Simulation summary

With DFT (PBE), we obtain for WTaAl10 in P312 a ρ_calc of 5.532 g/cc, a mean nearest-neighbour (NN) spacing of 2.773 Å, an a-axis lattice constant of 4.950 Å, a cell length c of 8.978 Å and a Ta-site bond length averaged over the 12 nearest neighbours of 2.831 Å. Calculations on Zr₂GeSiO₈ in Cmm2 with B3LYP yield a calculated minimum direct energy gap of 4.611 eV. Calculations on CsCl-type PdMn with DFT (PBEsol) (remark: not the ground state) yield a N(E_F) of 0.594 states/eV per atom, a spin polarization P close to the Fermi level of -54.15 % and a largest atomic spin magnetic moment of 3.771 Bohr magnetons. In the lab, PdMn (P4/mmm) shows an ordered moment of 4.4 μB (for Mn, neutron diffraction). With DFT (PBE), we obtain for SnCo in P6₃/mmc an atomic volume of 17.5 Å³/atom. Calculations on Ga₃Au₃Sb₂ in Pmm2 with PET-OMAD-S (machine-learned potential) yield an atomic volume of 22.1 Å³/atom. With DFT (PBEsol), we obtain for Zn₅PbS₆ in P3m1 an electron band mass of 0.82 m_0. Calculations on ordered Hf₀.₅Ti₀.₅Ge in Pmma with PET-MAD-S 1.6 (machine-learned potential) (remark: without LO-TO splitting) yield an ω_max(Γ) of 268 cm^-1. With DFT (PBEsol), we obtain for Ga₃B₃N₅As in Cm ([100] axis strained uniaxially by +2.4%) a strain energy of 2.287 meV atom⁻¹ and an axial stress under uniaxial loading (tensile positive) of 2.943 GPa. With RPBE, we obtain for Mn₂In₂N₃Cl₃ in P6̄m2 a net magnetization of 0.69 μB per atom. Calculations on H4NF in P63mc with GW (G0W0@PBE) yield a calculated VBM–CBM gap of 9.68 eV. With PET-OMat-S+D3(BJ) (machine-learned potential), we obtain for PtZrS₄ in P2/m ([010] axis strained uniaxially by -3%) a strain energy of 8.030 meV atom⁻¹ and an axial stress under uniaxial loading (tensile positive) of -4.376 GPa. With LAK, we obtain for HfTiVN3 in I4mm (+2.4% biaxial strain in the (001) plane) a calculated VBM–CBM gap of 0.00 eV. Calculations on Rb₃Ge₃Br₂ClI₆ in Cm with DFT (PBEsol) yield an a-axis lattice constant of 13.45 Å, a b-axis length of 8.256 Å, a cell length c of 9.968 Å, a ρ_calc of 4.301 g/cc, a mean nearest-neighbour (NN) spacing of 2.874 Å and an angle between the a and c axes of the conventional cell of 93.49 deg. Calculations on Sn₂Cu₃In₂ in C2/m with PET-OMat-S (machine-learned potential) (remark: doubtful) yield a formation enthalpy of 0.11 eV/atom. With DFT (PBEsol), we obtain for Ca₂Sr₂Sb₂O in Imm2 an atomic volume of 27.5 Å³/atom. Calculations on ordered Cd₀.₇₅Zn₀.₂₅S in Pm with HSE06@PBE yield a calculated minimum direct energy gap of 2.227 eV. With rev-vdW-DF2, we obtain for AlSb₂PTe₅ in P3̄m1 (ordered, space group P3̄m1, 33% unlike pairs) a calculated VBM–CBM gap of 0.00 eV. With DFT (PBEsol), we obtain for SnSe₂O₆ in Pa3̄ ([001] axis strained uniaxially by -0.75%) an atomic volume of 15.5 Å³/atom. With DFT (PBE), we obtain for AgZr₅Sb₃ in P6₃/mcm ([112̄0] axis strained uniaxially by +0.8%) an atomic volume of 21.7 Å³/atom. With DFT-LDA, we obtain for Ni₃GeSi in Cmcm an electronic DOS in a window of about ±0.2 eV centered on the Fermi energy of 0.401 states/eV per atom. With DFT (PBEsol), we obtain for WTiO₅ in Pmc2₁ (remark: doubtful) a harmonic mean of the directional hole effective masses of 1.716 m_0. With DFT (PBE), we obtain for RbKCl2 in P4/mmm (+1.5% uniaxial strain along [100]) a cell length c of 6.546 Å, a ρ_calc of 2.291 g/cc, a mean nearest-neighbour (NN) spacing of 3.273 Å, a shortest K–neighbor distance in the first coordination shell of 3.273 Å, a first-shell K bond distance (max.) of 3.290 Å and a mean lateral strain ε_lat of -0.454 %. In the lab, unstrained K0.5Rb0.5Cl (alloy, rock salt, Fm-3m) shows a density of 2.434 g/cm³ (300 K, X-ray density). With DFT-LDA, we obtain for AuRbSe in Cmcm (under biaxial strain of +4.5% in the (001) plane) a strain energy of 14.12 meV atom⁻¹ and a mean in-plane stress (negative in compression) of 1.547 GPa. With WC, we obtain for SnMgN₂ in R3m a calculated VBM–CBM gap of 0.00 eV. In the lab, SnMgN2 (alloy, Fm-3m) shows a band gap of 2.3 eV. Calculations on Zn₂CdO₃ in P6₃mc (uniaxially strained by +2.4% along [0001], zero transverse strain) with PET-OMAD-S (machine-learned potential) yield a strain energy of 4.885 meV atom⁻¹ and an axial stress under uniaxial loading (tensile positive) of 4.969 GPa. Calculations on HfSe₂ in P6₃/mmc with optB88-vdW yield a G_H of 17.00 GPa, a Young's modulus (Voigt–Reuss–Hill average) of 44.23 GPa and an E − E_1T of 191.2 meV atom⁻¹. With MS2, we obtain for ordered Ge₀.₅Si₂.₅N₄ in Pm (under biaxial strain of -2% in the (010) plane) a harmonic mean of the directional hole effective masses of 1.021 m_0. With DFT (PBEsol), we obtain for Na2AlBC2 in P-6m2 (at 2 GPa) an atomic volume of 12.2 Å³/atom. With DFT (PBE), we obtain for Pb2MgS3 in P-3m1 a ρ_calc of 6.204 g/cc, a mean nearest-neighbour (NN) spacing of 2.854 Å, an a-axis lattice constant of 4.041 Å, a cell length c of 20.25 Å and a Mg-site bond length averaged over the 6 nearest neighbours of 2.724 Å. Calculations on TiZr₂GeO₈ in Cm (under 15 GPa) with DFT (PBEsol) yield an atomic volume of 12.0 Å³/atom. With DFT (PBEsol), we obtain for GaBAsSb in Pmm2 a wavenumber of the lowest-lying optical phonon at the Brillouin zone centre (negative if imaginary) of 62.99 cm^-1. Calculations on GaSbCl3I3 in P3 with r2SCAN+D3(BJ) (remark: doubtful: it includes the strain energy of another functional's geometry) yield a formation enthalpy of -0.92 eV/atom.